{"compound": "NiH", "space_group": "Fm-3m", "method": "PBE", "remark": "doubtful", "density of states within about 0.2 eV of the Fermi level [states/eV per atom]": 0.419}
{"compound": "VTaTi2O8", "space_group": "P1", "method": "r2SCAN", "net moment [μB per atom]": 0.17}
{"compound": "TaWN2", "space_group": "P-6m2", "system": "neutral N self-interstitial, 36-atom cell", "method": "r2SCAN", "density of states within about 0.4 eV of the Fermi level [states/eV per atom]": 0.336}
{"compound": "Pt4Ru", "space_group": "I4/mmm", "system": "neutral Pt antisite on the Ru site, 25-atom cell, Pt-rich", "method": "SevenNet-0 (machine-learned potential)", "defect formation energy [eV]": 0.22}
{"compound": "graphite (carbon)", "space_group": "P63/mmc", "system": "2D form, 1 layer", "method": "HSE06", "remark": "doubtful", "work function [eV]": 4.26, "measured": "C (monolayer graphene, P63/mmc): work function 4.52 eV (monolayer, scanning Kelvin probe force microscopy)"}
{"compound": "NbTaC2", "space_group": "R-3m", "method": "PBE", "density of states within about 0.4 eV of the Fermi level [states/eV per atom]": 0.345}
{"compound": "cubic boron arsenide", "system": "(110) surface plane, 11.8 Å film", "method": "r2SCAN", "mean distance to the nearest neighbour [Å]": 2.043, "distance between the film's outermost nuclei [Å]": 10.49, "shortest distance between two atoms [Å]": 1.999}
{"compound": "CuNbO3", "space_group": "R-3c", "method": "PBE", "calculated band gap [eV]": 0.34, "measured": "CuNbO3 (C2/m): band gap 1.89 eV (powder, diffuse reflectance)"}
{"compound": "L12 Fe3Ge", "method": "PBEsol", "energy of formation [eV per atom]": -0.13}
{"compound": "NbS2 (niobium disulfide)", "system": "2D form", "method": "PBE", "highest zone-centre vibration of the computed cell [cm⁻¹]": 378.0}
{"compound": "CoAgSiGe", "space_group": "Pmc21", "method": "PBE", "density of states within about 0.4 eV of the Fermi level [states/eV per atom]": 0.424}
{"compound": "Hf3Zr2N5", "space_group": "C2/m", "system": "neutral N interstitial, 30-atom cell", "method": "r2SCAN", "largest shift of a host atom [Å]": 0.326}
{"compound": "B2 NiAl", "space_group": "Pm-3m", "system": "(110) surface, 6.1 Å film", "method": "PBEsol", "work function [eV]": 4.80, "measured": "work function 4.8 eV (single crystal, (110) face)"}
{"compound": "VMnO4", "space_group": "Cmmm", "method": "PET-OMat-S (machine-learned potential)", "remark": "without LO-TO splitting", "top optical phonon [cm⁻¹]": 673}
{"compound": "MoTaN2", "space_group": "P-3m1", "method": "PET-OMAD-S (machine-learned potential)", "bulk modulus [GPa]": 335}
{"compound": "Cu2NiCo", "space_group": "Cm", "method": "r2SCAN", "remark": "doubtful: it includes the strain energy of another functional's geometry", "energy of formation [eV per atom]": 0.10}
{"compound": "PdTeSe", "space_group": "P3m1", "system": "neutral Te vacancy, 27-atom cell, from the pure elements", "method": "PBEsol", "defect formation energy [eV]": 1.86}
{"compound": "ZnHfO3", "space_group": "R3c", "method": "PBE", "energy of formation [eV per atom]": -2.78}
{"compound": "MoWSi4", "space_group": "C2/m", "system": "(100) surface plane, 11.8 Å film", "method": "optB88-vdW", "remark": "doubtful: it includes the strain energy of another functional's geometry", "surface energy [J/m²]": 2.44}
{"compound": "Ga3Zr", "space_group": "I4/mmm", "system": "(100) surface plane, 5.9 Å film", "method": "PBE", "density of states within about 0.2 eV of the Fermi level [states/eV per atom]": 0.686}
{"compound": "Fe3AlH", "space_group": "Pm-3m", "system": "neutral Fe vacancy, 40-atom cell", "method": "PBEsol", "density of states within about 0.4 eV of the Fermi level [states/eV per atom]": 0.743, "spin polarisation near the Fermi level [%]": -63.67, "net spin moment of the cell [μB]": 46.54, "largest spin moment on one atom [μB]": 2.129}
{"compound": "parkerite-type Bi2Rh3S2", "system": "Sn substituting for Bi (site 1 of 2), 12.5% Sn", "method": "PBEsol", "lattice constant a [Å]": 11.26, "lattice constant b [Å]": 8.269, "lattice constant c [Å]": 7.910, "mean distance from the doped site to its 6 nearest neighbours [Å]": 2.813, "change in volume per atom [%]": -0.654}
{"compound": "NiSb2O4", "space_group": "P42/mbc", "system": "neutral Ni vacancy, 28-atom cell", "method": "PBEsol", "remark": "not the ground state", "net spin moment of the cell [μB]": 4, "largest spin moment on one atom [μB]": 1.445}
{"compound": "InAlSc8N10", "space_group": "P-1", "method": "HSE06", "calculated band gap [eV]": 1.56}
{"compound": "AlInCu2O4", "space_group": "C2/m", "method": "PBE", "remark": "without LO-TO splitting", "top optical phonon [cm⁻¹]": 680}
{"compound": "B27 iron monoboride", "system": "(001) surface plane, 7.9 Å film", "method": "r2SCAN", "net moment [μB per atom]": 1.04}
{"compound": "TiO2(B)", "space_group": "C2/m", "system": "(100) surface, 11.7 Å film", "method": "MACE-MPA-0+D3(BJ) (machine-learned potential)", "surface energy [J/m²]": 0.92, "measured": "TiO2 (rutile, P42/mnm): mean surface energy 2.2 J/m² (surface enthalpy)"}
{"compound": "Sn6CuAu5", "space_group": "C2/m", "system": "Ag substituting for Au (site 1 of 3), 1 in 15", "method": "PET-OMAD-S (machine-learned potential)", "substitution energy [eV]": 0.44}
{"compound": "Al3PAs2", "space_group": "C222", "method": "HSE06", "calculated widest gap near the Fermi level [eV]": 2.018, "calculated gap between filled and empty levels [eV]": 2.018}
{"compound": "MoSeTe", "space_group": "P63mc", "system": "sheet, 1 layer", "method": "HSEsol", "calculated band gap [eV]": 1.87}
{"compound": "PtCu", "space_group": "R-3m", "system": "(10-11) surface, 9.2 Å film", "method": "PBE", "density of states within about 0.2 eV of the Fermi level [states/eV per atom]": 0.718}
{"compound": "NbMoS4", "space_group": "P-3m1", "method": "PBE+D3(BJ)", "remark": "doubtful", "density of states within about 0.4 eV of the Fermi level [states/eV per atom]": 0.352}